Calculated properties

* CuInTe2 (space group C2/m), +0.5% biaxial strain in the (100) plane: MACE-MPA-0 (machine-learned potential) V/N 26 Å^3/atom; vs observed: unstrained CuInTe2 (I-42d): volume = 29.33 Å³/atom (diffraction)
* NiSbTe4 (space group P2/m), uniaxial strain ε = +1.6% along [100]: PBE+D3(BJ) V/N 26 Å^3/atom
* FeB (space group Pnma), +1% isotropic strain within the (010) plane: PBEsol V/N 8 Å^3/atom; vs observed: unstrained FeB (Pnma): volume = 8.23 Å³/atom (300 K, diffraction)
* Ta2Nb2V3N7 (space group C2/m): PBEsol V/N 10 Å^3/atom